Crystal & Space group & System & Functional & Remark & Result & measured \\
\hline
CuScO2 & R3m & - & DFT (PBEsol) & - & ρ 4.739 g cm⁻³; mean distance to the closest neighbouring atom 1.974 Å; cell length a 3.430 Å; cell length c 14.49 Å; average distance from the Sc site to its 4 nearest neighbors 2.013 Å & - \\
W2Fe4O9 & P-3c1 & - & PBE+U & - & cell length a 5.204 Å; cell length c 14.41 Å & - \\
Ga$_4$C & R$\bar{3}$m, rhombohedral & ε$_{biax}$ = +0.5% in the (0001) plane & DFT (r2SCAN) & - & cell length a 7.543 Å; cell length c 17.10 Å; ρ 5.161 g cm⁻³; mean distance to the closest neighbouring atom 2.051 Å; shortest bond length from Ga to its first coordination sphere 2.103 Å; longest Ga–neighbour distance in the first coordination sphere 2.657 Å & - \\
VNiSi & F-43m & - & DFT (PBE) & - & formation energy -0.33 eV atom⁻¹ & - \\
LiInO$_2$ & P$\bar{6}$m2, hexagonal & - & DFT (LDA) & - & volume per atom 11.8 Å3/atom & - \\
C15 ZrV$_2$ & Fd$\bar{3}$m, cubic & - & DFT (PBEsol) & - & volume per atom 16.0 Å3/atom & volume = 17.01 Å³/atom (diffraction) \\
PtAg3 & Pm-3m & +0.75% biaxial strain in the (001) plane & SevenNet-l3i5 (machine-learned potential) & - & energy difference ΔE with respect to the unstrained lattice 0.687 meV per atom; average in-plane stress (tensile positive) 0.827 GPa & - \\
LaLuSc$_2$O$_6$ & P$\bar{3}$m1, trigonal & - & DFT (LDA) & - & calculated band gap E$_g$ 3.00 eV & - \\
Rb$_3$TaNb$_2$O$_9$ & Cm, monoclinic & - & rSCAN & - & calculated band gap E$_g$ 2.51 eV & - \\
B2 RhAl & Pm-3m & - & DFT (LDA) & - & electronic DOS in a window of about ±0.2 eV centered on the Fermi energy 0.273 states/eV per atom; average v$_F$ 5.667 10⁵ m/s & - \\
ordered Ca$_{0.5}$Sr$_{0.5}$SnO$_3$ & P4/mmm, tetragonal & - & RPBE & doubtful & hole effective mass (harmonic mean over directions) 1.049 m0 & - \\
CsKMnF$_4$ & I4mm, tetragonal & - & DFT (PBEsol) & - & formation energy -2.53 eV atom⁻¹ & - \\
Ga$_2$AlP$_2$As & P3m1, trigonal & under uniaxial strain of +2% in the [1$\bar{1}$00] direction & DFT (PBEsol) & - & calculated E$_g$ (direct) 1.238 eV & - \\
zinc-blende GaSb & F$\bar{4}$3m, cubic & - & SCAN & - & volume per atom 28.4 Å3/atom & - \\
SnPO$_3$ & C2/m, monoclinic & - & rev-vdW-DF2 & - & ρ 3.961 g cm⁻³; mean distance to the closest neighbouring atom 1.704 Å; cell length a 4.967 Å; cell length b 12.57 Å; cell length c 5.614 Å; β (conventional cell) 109.0 deg & - \\
A15 Cr$_3$Pt & - & initialized in the P42/mmc phase & SevenNet-l3i5 (machine-learned potential) & - & volume per atom 12.8 Å3/atom & volume = 13.08 Å³/atom (diffraction) \\
SnBiSbSe$_4$ & R3m, rhombohedral & under uniaxial strain of -1% in the [0001] direction & DFT (r2SCAN) & - & cell length a 4.107 Å; cell length c 39.16 Å; ρ 6.664 g cm⁻³; mean distance to the closest neighbouring atom 2.836 Å; shortest bond length from Se to its first coordination sphere 2.802 Å; longest Se–neighbour distance in the first coordination sphere 3.457 Å & - \\
GaBAsBi & R3m, rhombohedral & - & DFT (LDA) & - & electronic DOS in a window of about ±0.2 eV centered on the Fermi energy 0.352 states/eV per atom & - \\
Hf4CN3 & Pm-3m & - & MACE-MPA-0 (machine-learned potential) & - & bulk modulus B 303 GPa & - \\
C15 HfCr$_2$ & - & - & DFT (r2SCAN) & - & Fermi-level density of states 0.541 states/eV per atom & - \\
SnPtS$_4$ & - & 2D slab & DFT (LDA) & - & calculated band gap E$_g$ 1.13 eV & - \\
zinc-blende AlP & F$\bar{4}$3m, cubic & - & DFT (LDA) & - & bulk modulus B 90 GPa & bulk modulus = 95 GPa \\
Nb$_3$Mo & Fm$\bar{3}$m, cubic & - & DFT (PBE) & - & cell length a 6.526 Å; ρ 8.956 g cm⁻³; mean distance to the closest neighbouring atom 2.826 Å & - \\
PbBi5 & P-62m & - & DFT (r2SCAN) & doubtful & electronic DOS in a window of about ±0.2 eV centered on the Fermi energy 0.519 states/eV per atom & - \\
MgSiN$_2$ & R3m, rhombohedral & +3% biaxial strain in (0001), no Poisson relaxation & rSCAN & - & energy difference ΔE with respect to the unstrained lattice 24.65 meV per atom; average in-plane stress (tensile positive) 11.60 GPa & - \\
ordered Al$_{0.5}$Ga$_{0.5}$P & P$\bar{4}$m2, tetragonal & ε$_{biax}$ = -2% in the (001) plane & PET-OMat-S (machine-learned potential) & - & volume per atom 20.4 Å3/atom & - \\
In$_3$AsSb$_2$ & Imm2, orthorhombic & ε$_{biax}$ = +0.75% in the (001) plane & DFT (PBEsol) & - & longest In–neighbour distance in the first coordination sphere 2.831 Å; strain component in the direction normal to (001) -0.862 % & - \\
Ni4AgCuBi2 & Pm & on the lattice of Ni4AgCuSn2 & DFT (r2SCAN) & - & electronic DOS in a window of about ±0.2 eV centered on the Fermi energy 0.626 states/eV per atom & - \\
hexagonal Na$_3$Bi & P6$_3$/mmc, hexagonal & - & PBE0 & - & calculated band gap E$_g$ 0.85 eV & Na3Bi (6-layer polytype, P63/mmc): band gap = 0.07 eV (film, 3 layers, 4.5 K, scanning tunnelling spectroscopy) \\
AuInSTe & R3m & - & DFT (PBE) & - & volume per atom 29.6 Å3/atom & - \\
ordered Hf$_{0.5}$Zr$_{0.5}$Ni$_3$ & P$\bar{6}$m2, hexagonal & - & DFT (PBE) & - & formation energy -0.49 eV atom⁻¹ & - \\
ordered CdBr$_{1.5}$I$_{0.5}$ & P$\bar{6}$m2, hexagonal & - & PET-MAD-S 1.6 (machine-learned potential) & - & volume per atom 36.3 Å3/atom & - \\